Computed values

* Rb₄HgP₂ (R3̄m, No. 166), on the lattice of K4HgP2: GGA-PBEsol (remark: without LO-TO splitting) ω_max(Γ) 342 cm^-1
* HfRu₂N₃ (P3̄m1, No. 164): PET-OMat-S (machine-learned potential) elastic stiffness constant C44 162.4 GPa, Poisson's ratio (Voigt–Reuss–Hill average) 0.288, polycrystalline longitudinal sound velocity 6.555 km/s, S-wave velocity of the polycrystalline material 3.579 km/s, elastic-constant Debye temperature TD 546.3 K
* AgNiSbCl (R3m, No. 160): GGA-PBEsol mass density 6.944 g/cm³, average nearest-neighbor distance 2.521 Å, a-axis lattice constant 3.418 Å, c-axis length 22.96 Å, ⟨d⟩ from the Sb site to its 4 NNs 2.519 Å
* MnB2 (P6/mmm), -2.4% biaxial strain in the (11-20) plane: GGA-PBE (remark: not the ground state) a-axis lattice constant 2.939 Å, c-axis length 2.862 Å, mass density 5.835 g/cm³, average nearest-neighbor distance 1.864 Å, minimum first-shell coordination distance d_min of Mn 2.203 Å, maximum first-shell Mn–neighbour separation r_max 2.246 Å [measured: unstrained MnB2 (P6/mmm): a = 3.006, c = 3.038 Å (powder, 300 K, X-ray diffraction); unstrained MnB2 (hexagonal, P6/mmm): density = 5.3 g/cm³ (298 K)]
* ScGe₂GaTe₅ (P3m1, No. 156): r²SCAN density of states N(E) averaged over approximately EF ± 0.2 eV 0.341 states/eV per atom
* InBP₂ (P3m1, No. 156), +1% uniaxial strain along [0001]: r²SCAN average lateral strain -0.232 %
* RhCoAu₂ (C2/m, No. 12): GGA-PBEsol mass density 15.68 g/cm³, average nearest-neighbor distance 2.703 Å, a-axis lattice constant 9.067 Å, unit-cell edge length b 2.787 Å, c-axis length 4.749 Å, cell angle beta (conventional cell) 101.2 deg
* Cu₂ZnHfSe₄ (I4̄, No. 82), +2% uniaxial strain along [001]: GGA-PBEsol average lateral strain -0.857 %